With r2SCAN, we obtain for BaCo2As2 (101) in I4/mmm, tetragonal (7.4 Å thick) (remark: doubtful) a work function of 3.6 eV. With PBE, we obtain for hafnium nitride (10-10) in P6_3/mmc, hexagonal (10.9 Å thick) a work function of 3.8 eV. As measured, HfN (Fm-3m) has a work function of 3.7 eV. Calculations on a (110) film of RuNiAl2 (about 10 Å thick) with r2SCAN yield a work function of 4.8 eV. With PBEsol, we obtain for VAl (110) in P4/mmm, tetragonal (7.6 Å thick) a work function of 4.3 eV. Calculations on the (100) surface of ZrTiN in Cmmm (6.9 Å film) with r2SCAN+SOC yield a work function of 3.6 eV. With PBE+D3(BJ), we obtain for a sheet of niobium diselenide in R-3m, rhombohedral (3 monolayers) a work function of 5.0 eV. As measured, NbSe2 (P63/mmc) has a work function of 5.9 eV. Calculations on L12 MnPt3 (111) (6.7 Å thick) with PBEsol yield a work function of 5.4 eV. Calculations on a sheet of MgSnO2I2 in Pmm2 (1 layer) with PBE+D3 (remark: doubtful) yield a work function of 5.7 eV. With PBEsol, we obtain for a (110) film of Au3CuIn2 (≈8 Å thick, In → Al substitution at the outermost In sites) (remark: doubtful) a work function of 4.8 eV. With PW91, we obtain for AgAl3 (010) in C2/m, monoclinic (4.4 Å thick) a work function of 4.3 eV. Calculations on ThPd2Si2 (100) in I4/mmm, tetragonal (10.4 Å thick) with PBEsol yield a work function of 4.2 eV. Calculations on WRuO4 (100) in Cmmm, orthorhombic (13.6 Å thick) with PBE yield a work function of 5.7 eV. Calculations on PtPdSi2 (010) in Pmc2_1, orthorhombic (18.3 Å thick) with PBE yield a work function of 4.8 eV. Calculations on a sheet of 3R-TaS2 in R3m (1 layer) with rev-vdW-DF2 yield a work function of 6.1 eV. As measured, TaS2 (P63/mmc) has a work function of 5.6 eV. With r2SCAN, we obtain for TiZrCN (110) in P4/mmm, tetragonal (6.7 Å thick) a work function of 2.9 eV. Calculations on ZrNb3C2N2 (11-20) in P3m1, trigonal (7.7 Å thick) with r2SCAN yield a work function of 3.9 eV.